Calculated properties

Formula & Symmetry & System & Functional & Remark & Result & measured \\
\hline
SnSiO$_{4}$ & P2$_{1}$, No. 4 & - & PBE & - & calculated smallest direct gap 3.208 eV & - \\
hafnium titanate (HfTiO$_{4}$) & Pc, No. 7 & +0.5% strain applied along the [100] axis & PBE & - & volume 11 Å³ per atom & - \\
Zn$_{3}$TlPAs$_{2}$ & P$\bar{6}$m2, No. 187 & +1% (0001) biaxial strain, out-of-plane dimension fixed & optB88-vdW & - & density of states within about 0.2 eV of the Fermi level 0.555 states/eV per atom; energy relative to the unstrained cell 2.106 meV/atom; mean in-plane stress, positive in tension 1.143 GPa & - \\
Rb$_{3}$As$_{5}$O$_{9}$ & P31m, No. 157 & - & r2SCAN & - & energy of formation -1.5 eV per atom & - \\
fcc nickel & - & magnetic ordering: ferromagnetic & rSCAN & - & largest spin moment on one atom 0.820 μB & Ni (Fm-3m): ordered moment 0.62 μB (for Ni, neutron scattering) \\
Mg$_{3}$H$_{4}$O$_{5}$ & P$\bar{3}$m1, No. 164 & - & MACE-MPA-0+D3(BJ) (machine-learned potential) & - & volume 8 Å³ per atom & - \\
BaAg$_{2}$SnSe$_{4}$ & I222, No. 23 & -3% strain applied along the [001] axis & PBE & - & volume 29 Å³ per atom & unstrained BaAg2SnSe4 (I222): volume 27.81 Å³/atom (298 K, diffraction) \\
Mg$_{2}$CdZnO$_{4}$ & P4/mmm, No. 123 & - & HSE03 & - & calculated smallest direct gap 3.659 eV & - \\
Fe$_{9}$NiPtPd & Pm, No. 6 & - & LDA & - & density of states within about 0.4 eV of the Fermi level 1.064 states/eV per atom; spin polarisation near the Fermi level -43.69 %; largest spin moment on one atom 2.683 μB & - \\
MoSSe & P3m1, No. 156 & +1% equibiaxial strain in (0001) & PET-OMat-S+D3(BJ) (machine-learned potential) & - & volume 19 Å³ per atom & - \\
CsCu$_{2}$F$_{3}$ & Cmcm, No. 63 & - & revTPSS & doubtful & hole mass (harmonic mean over directions) 3.628 m_e & - \\
GaYN$_{2}$ & R3m, No. 160 & - & PBEsol & - & static permittivity 14 & - \\
Rb$_{2}$PdF$_{6}$ & Fm$\bar{3}$m, No. 225 & - & LDA & doubtful & hole mass (harmonic mean over directions) 5.668 m_e & - \\
Mg2CdSn2S5 & I4/mmm & - & PET-OMat-S (machine-learned potential) & - & elastic constant C44 13.86 GPa & - \\
Nb$_{2}$W$_{2}$As$_{3}$P$_{5}$ & Cm, No. 8 & - & PET-OMat-S (machine-learned potential) & - & volume 17 Å³ per atom & - \\
rock-salt magnesium oxide & - & -0.8% strain applied along the [111] axis & PBE+D3(BJ) & - & energy relative to the unstrained cell 0.631 meV/atom; uniaxial stress, positive in tension -2.753 GPa & - \\